DFT results

monoclinic Cl6 Mg1 Zn2 (C2/c, no. 15); r2SCAN+rVV10; modulus of rigidity (G): 14 GPa; Young modulus: 36 GPa
triclinic calcium pyrovanadate (P1̄, no. 2); r2SCAN+rVV10; modulus of rigidity (G): 43 GPa; Young modulus: 108 GPa
cubic Ac1 In1 Pt4 (F4̄3m, no. 216); r2SCAN; modulus of rigidity (G): 36 GPa; Young modulus: 100 GPa
HfGe2O6 (P-31m); PBEsol; modulus of rigidity (G): 125 GPa; Young modulus: 318 GPa
trigonal Tc4 Ti2 V3 (P3̄m1, no. 164); r2SCAN; modulus of rigidity (G): 112 GPa; Young modulus: 289 GPa
rhombohedral Al1 Ba7 Gd1 O24 Ti6 Zr1 (R3m, no. 160); r2SCAN; modulus of rigidity (G): 74 GPa; Young modulus: 188 GPa
Cu2Te3I2 (R-3m); r2SCAN+rVV10; modulus of rigidity (G): 12 GPa; Young modulus: 31 GPa
CdZnAsCl (Pna21); r2SCAN; modulus of rigidity (G): 12 GPa; Young modulus: 31 GPa
La4LuON4 (C2/m); r2SCAN+rVV10; modulus of rigidity (G): 78 GPa; Young modulus: 196 GPa
orthorhombic Co1 Ge2 Pt1 (Pmn2₁, no. 31); r2SCAN; modulus of rigidity (G): 76 GPa; Young modulus: 194 GPa
rhombohedral Ag4 Ge3 Te8 Ti1 (R3̄m, no. 166); r2SCAN; modulus of rigidity (G): 25 GPa; Young modulus: 65 GPa
Cu3AuH (Pm-3m); r2SCAN; modulus of rigidity (G): 46 GPa; Young modulus: 125 GPa
rhombohedral Fe6 O32 Sn6 Zn11 (R32, no. 155); r2SCAN+U; modulus of rigidity (G): 65 GPa; Young modulus: 172 GPa
monoclinic C2 Hf3 N3 Ti3 (P2₁/m, no. 11); r2SCAN; modulus of rigidity (G): 154 GPa; Young modulus: 377 GPa
LiCa3SbO6 (R-3c); r2SCAN; modulus of rigidity (G): 56 GPa; Young modulus: 142 GPa
M'-yttrium tantalate; r2SCAN; modulus of rigidity (G): 76 GPa; Young modulus: 197 GPa; vs lab value: YTaO4 (P2/c): Young's modulus 182 GPa (film, nanoindentation)